Co3Al2Si3O12 garnet was studied in revPBE, where its volume equals 9.9 Å³/atom. As measured, it has a volume of 9.40 Å³/atom (diffraction).
Within rVV10, cubic SrB6 [Pm-3m, no. 221] is found to have a volume of 10.6 Å³/atom.
Within r²SCAN+rVV10, orthorhombic EuGa2Se4 [Fddd, no. 70] is found to have a volume of 25.9 Å³/atom. Measurements on EuGa2Se4 (Fddd) find a volume of 26.18 Å³/atom (diffraction).
Within HSE06+D3, triclinic CuWO4 is found to have a volume of 10.9 Å³/atom. Measurements on it find a volume of 11.02 Å³/atom (diffraction).
NiAs-type PtPb was studied in BEEF-vdW, where its volume equals 24.0 Å³/atom. As measured, it has a volume of 21.49 Å³/atom (diffraction).
rocksalt EuO was studied in BEEF-vdW, where its volume equals 16.9 Å³/atom. In experiments on EuO (Fm-3m), the volume is 17.01 Å³/atom (diffraction).
hexagonal Gd5Si3 [P6_3/mcm, no. 193] was studied in BLYP, where its volume equals 26.8 Å³/atom. Experimentally, it has a volume of 25.19 Å³/atom (diffraction).
Within B3LYP, chalcopyrite CuGaSe2 is found to have a volume of 23.3 Å³/atom. As measured, it has a volume of 21.76 Å³/atom (293 K, diffraction).
Within vdW-DF3-opt2, Cs2ZnGe3Te8 [P212121] is found to have a volume of 35.5 Å³/atom. As measured, it has a volume of 35.86 Å³/atom (293 K, diffraction).
3R-AgInO2 was studied in revPBE, where its volume equals 15.7 Å³/atom. As measured, it has a volume of 14.63 Å³/atom (diffraction).
Within rVV10, monoclinic Li2In2SiS6 [Cc, no. 9] is found to have a volume of 22.3 Å³/atom. In experiments on it, the volume is 21.87 Å³/atom (296 K, diffraction).
Within vdW-DF2, zircon-type EuVO4 is found to have a volume of 15.1 Å³/atom.
zincblende BP was studied in rVV10, where its volume equals 11.9 Å³/atom. Experiment gives it a volume of 11.68 Å³/atom (diffraction).
Within LAK, Dy2S3 [Pnma] is found to have a volume of 22.2 Å³/atom. In the lab, Dy2S3 (Pnma) shows a volume of 21.40 Å³/atom (diffraction).
BaLa2ZnO5 [I4/mcm] was studied in PBE+D3, where its volume equals 15.3 Å³/atom. In the lab, it shows a volume of 15.38 Å³/atom (diffraction).
Within revPBE, tetragonal U3Si [I4/mcm, no. 140] is found to have a volume of 19.5 Å³/atom. When it is measured, the volume is 19.77 Å³/atom (diffraction).
monoclinic Zn2P2S6 [C2/m, no. 12] was studied in revPBE (remark: it relaxed far from the starting structure), where its volume equals 28.8 Å³/atom.
Tm2CdS4 thiospinel was studied in DFT-HSE06, where its volume equals 24.6 Å³/atom.
Within vdW-DF3-opt2, orthorhombic AgIO3 [Pca2_1, no. 29] is found to have a volume of 15.2 Å³/atom. Experimentally, it has a volume of 15.94 Å³/atom (diffraction).
Within r²SCAN+D4, D022 VNi3 [I4/mmm, no. 139] is found to have a volume of 10.8 Å³/atom. As measured, it has a volume of 11.31 Å³/atom (diffraction).
orthorhombic CsYHgSe3 [Cmcm, no. 63] was studied in DFT (LDA), where its volume equals 28.9 Å³/atom. As measured, CsYHgSe3 (Cmcm) has a volume of 30.65 Å³/atom (153 K, diffraction).
monoclinic Tl2Te [C2/c, no. 15] was studied in optB86b-vdW, where its volume equals 33.4 Å³/atom. In experiments on Tl2Te (C2/c), the volume is 32.68 Å³/atom (293 K, diffraction).
Within optB86b-vdW, orthorhombic CaGeO3 perovskite is found to have a volume of 10.5 Å³/atom. Experiment gives it a volume of 10.32 Å³/atom (diffraction).
monoclinic Cu2SnS3 [Cc, no. 9] was studied in B3LYP, where its volume equals 21.5 Å³/atom. Experiment gives it a volume of 20.06 Å³/atom (293 K, diffraction).